Q: What does PBEsol give for S substituting for Se (3-fold site) in Ir3Te4Se4 in P-1, triclinic (sublattice concentration 1/12)?
A: The unit cell dimension a is 6.080 Å, the unit-cell parameter b is 6.133 Å, the lattice constant c is 6.272 Å, the mean dopant–neighbour distance over the 3 closest atoms is 2.453 Å and the ΔV_atom/V_atom is -0.473 %.

Task: estimate the PBE result for N substituting for O in titanium dioxide (anatase) (+2.4% (001) epitaxial strain, dopant fraction 1/20).
Answer: unit cell dimension a 3.894 Å, lattice constant c 9.411 Å, mean dopant–neighbour distance over the 3 closest atoms 2.018 Å and ΔV_atom/V_atom 0.260 %

Q: What does PBE give for Cd substituting for Al (6-fold site) in YAl3N4 in C2/m, monoclinic (sublattice concentration 1/12)?
A: The unit cell dimension a is 10.19 Å, the unit-cell parameter b is 3.051 Å, the lattice constant c is 5.564 Å, the mean dopant–neighbour distance over the 6 closest atoms is 2.367 Å and the ΔV_atom/V_atom is 2.602 %.

Task: estimate the PBE result for Te substituting for I in rock-salt rubidium iodide in Fm-3m, cubic (sublattice concentration 1/16).
Answer: unit cell dimension a 7.491 Å, mean dopant–neighbour distance over the 6 closest atoms 3.771 Å and ΔV_atom/V_atom 0.244 %

Q: What does PBEsol give for SrAs in P-62m, hexagonal?
A: The unit cell dimension a is 8.247 Å, the lattice constant c is 6.112 Å, the volumetric mass density is 4.499 g/cm^3, the mean nearest-neighbour (NN) spacing is 2.846 Å and the separation of the closest pair of atoms is 2.507 Å.

Task: estimate the PBEsol result for Ge substituting for Ga in ordered Ga0.5In1.5O3 in R3, rhombohedral (sublattice concentration 1/4).
Answer: unit cell dimension a 5.405 Å, lattice constant c 14.26 Å, mean dopant–neighbour distance over the 6 closest atoms 1.955 Å and ΔV_atom/V_atom 0.695 %

Q: What does PBEsol give for Te substituting for Sb (next to 2 Ga and 2 In) in ordered In0.5Ga0.5Sb in P1, triclinic (sublattice concentration 1/18)?
A: The unit cell dimension a is 6.341 Å, the unit-cell parameter b is 7.744 Å, the lattice constant c is 8.964 Å, the mean dopant–neighbour distance over the 4 closest atoms is 2.844 Å and the ΔV_atom/V_atom is 0.902 %.

Task: estimate the PBEsol result for Cu2FeSnS4 (CFTS) in Fmm2, orthorhombic.
Answer: unit cell dimension a 7.605 Å, unit-cell parameter b 7.611 Å and lattice constant c 10.50 Å

Q: What does PBEsol give for tetragonal lithium indium oxide (at a (001) biaxial strain of +1.2%)?
A: The unit cell dimension a is 4.391 Å and the lattice constant c is 9.055 Å.
As measured, unstrained LiInO2 (I41/amd) has a = 4.312, c = 9.342 Å (single crystal, diffraction).

Task: estimate the PBE+D3(BJ) result for BiSbSeTe2 in R3m, rhombohedral.
Answer: unit cell dimension a 4.255 Å and lattice constant c 29.28 Å

Task: estimate the PBEsol result for a (11-20) film of CaAl2Si2 (about 8 Å thick).
Answer: unit cell dimension a 6.983 Å, unit-cell parameter b 7.154 Å, mean nearest-neighbour (NN) spacing 2.568 Å and height difference Δz between the highest and lowest atoms 6.538 Å

Q: What does PBE+D3(BJ) give for I substituting for Se (next to 1 Pd and 2 Pt) in PtPdSe4 in P2/m (1 in 16)?
A: The unit cell dimension a is 4.831 Å, the unit-cell parameter b is 3.790 Å, the lattice constant c is 6.568 Å, the mean dopant–neighbour distance over the 3 closest atoms is 2.692 Å and the ΔV_atom/V_atom is 2.474 %.

Task: estimate the PBEsol result for Cu in Fm-3m.
Answer: unit cell dimension a 3.567 Å, volumetric mass density 9.298 g/cm^3, mean nearest-neighbour (NN) spacing 2.522 Å and average distance between Cu and its 12 nearest neighbours 2.522 Å
Experiment gives Cu (Fm-3m) a = 3.615 Å (fcc) and a density of 8.96 g/cm³ (cubic, 298 K).

Q: What does PBEsol give for GaAlN2 in P3m1 (under -2% of biaxial strain in the (0001) plane)?
A: The unit cell dimension a is 3.083 Å and the lattice constant c is 5.147 Å.

Task: estimate the PBE result for CdZn5O6 in Pmm2, orthorhombic.
Answer: unit cell dimension a 3.320 Å, unit-cell parameter b 10.05 Å and lattice constant c 4.698 Å

Q: What does PBEsol give for pyrite-type palladium diantimonide?
A: The unit cell dimension a is 6.470 Å, the volumetric mass density is 8.584 g/cm^3, the mean nearest-neighbour (NN) spacing is 2.678 Å and the separation of the closest pair of atoms is 2.678 Å.
Measurements on PdSb2 (Pa-3) find a = 6.452 Å (pyrite type) and a density of 8.625 g/cm³ (pyrite, 298 K).

Q: What does PBE give for LiPd2Sb in Fm-3m?
A: The unit cell dimension a is 6.369 Å, the volumetric mass density is 8.782 g/cm^3, the mean nearest-neighbour (NN) spacing is 2.758 Å and the separation of the closest pair of atoms is 2.758 Å.

Q: What does PBE+D3(BJ) give for Mo3ReS8 in Pmm2, orthorhombic?
A: The unit cell dimension a is 3.132 Å, the unit-cell parameter b is 12.04 Å and the lattice constant c is 5.449 Å.

Q: What does PBEsol give for InGa2Al2As5 in Cm?
A: The unit cell dimension a is 7.045 Å, the unit-cell parameter b is 4.069 Å and the lattice constant c is 16.79 Å.

Q: What does PBE give for Mn at a substitutional site in α-tantalum (sublattice concentration 1/32)?
A: The unit cell dimension a is 3.303 Å, the mean dopant–neighbour distance over the 8 closest atoms is 2.765 Å and the ΔV_atom/V_atom is -1.258 %.

Task: estimate the PBE result for PdPt3 in Pm-3m.
Answer: unit cell dimension a 3.956 Å, volumetric mass density 18.56 g/cm^3, mean nearest-neighbour (NN) spacing 2.797 Å and separation of the closest pair of atoms 2.797 Å

Q: What does r2SCAN give for Cu at a substitutional site in fcc silver (sublattice concentration 1/27)?
A: The unit cell dimension a is 4.091 Å, the mean dopant–neighbour distance over the 12 closest atoms is 2.857 Å and the ΔV_atom/V_atom is -1.124 %.

Q: What does LDA give for Sb substituting for Si (site 4 of 5) in ordered Sn0.375Si0.625 in R3m, rhombohedral (+1.6% (0001) epitaxial strain, dopant fraction 1/20)?
A: The unit cell dimension a is 4.182 Å, the lattice constant c is 40.11 Å, the mean dopant–neighbour distance over the 4 closest atoms is 2.675 Å and the ΔV_atom/V_atom is 0.272 %.

Task: estimate the PBE result for MgZnO2 in R-3m.
Answer: unit cell dimension a 3.037 Å and lattice constant c 29.72 Å

Q: What does PBEsol give for Au3In in Pmmn?
A: The unit cell dimension a is 4.697 Å, the unit-cell parameter b is 5.902 Å, the lattice constant c is 5.146 Å, the volumetric mass density is 16.43 g/cm^3, the mean nearest-neighbour (NN) spacing is 2.899 Å and the separation of the closest pair of atoms is 2.898 Å.
Experimentally, it has a = 4.746, b = 5.864, c = 5.168 Å (diffraction, on the paper's own axes).

Task: estimate the PBE result for a (100) surface slab of ordered Ga0.25Al0.75 (roughly 13 Å in thickness, corresponding to a {211} face of the cubic parent).
Answer: unit cell dimension a 2.909 Å, unit-cell parameter b 7.050 Å, mean nearest-neighbour (NN) spacing 2.824 Å and height difference Δz between the highest and lowest atoms 12.37 Å

Task: estimate the r²SCAN+D3(BJ) result for alpha-BeCl2 in Ibam.
Answer: unit cell dimension a 5.179 Å, unit-cell parameter b 9.735 Å and lattice constant c 5.203 Å
Experiment gives BeCl2 (Ibam) a = 5.285, b = 9.807, c = 5.227 Å (diffraction, on the paper's own axes).

Task: estimate the PBEsol result for Pb substituting for Ag in La2AgCuSi2 in P-6m2 (1 in 4).
Answer: unit cell dimension a 4.264 Å, lattice constant c 8.477 Å, mean dopant–neighbour distance over the 3 closest atoms 2.617 Å and ΔV_atom/V_atom 1.913 %

Task: estimate the r2SCAN result for O substituting for N in TaWN2 in P-6m2, hexagonal (12.5% O-doped).
Answer: unit cell dimension a 2.908 Å, lattice constant c 5.827 Å, mean dopant–neighbour distance over the 6 closest atoms 2.290 Å and ΔV_atom/V_atom 1.383 %

Task: estimate the PBE+D3(BJ) result for Hg substituting for Ga (next to 1 Ga and 3 Se) in ordered In0.25Ga0.75Te0.5Se0.5 in P3m1, trigonal (sublattice concentration 1/12).
Answer: unit cell dimension a 4.019 Å, lattice constant c 16.38 Å, mean dopant–neighbour distance over the 4 closest atoms 2.675 Å and ΔV_atom/V_atom -0.111 %

Task: estimate the r2SCAN result for Sb substituting for Si (site 2 of 2) in PtPdSi2 in Pmn21 (6.25% Sb).
Answer: unit cell dimension a 3.587 Å, unit-cell parameter b 5.635 Å, lattice constant c 6.061 Å, mean dopant–neighbour distance over the 8 closest atoms 2.743 Å and ΔV_atom/V_atom 2.440 %

Q: What does PBEsol give for Co3PtSi4 in R3?
A: The unit cell dimension a is 6.350 Å, the lattice constant c is 7.883 Å, the volumetric mass density is 8.764 g/cm^3, the mean nearest-neighbour (NN) spacing is 2.343 Å and the average distance between Pt and its 13 nearest neighbours is 2.611 Å.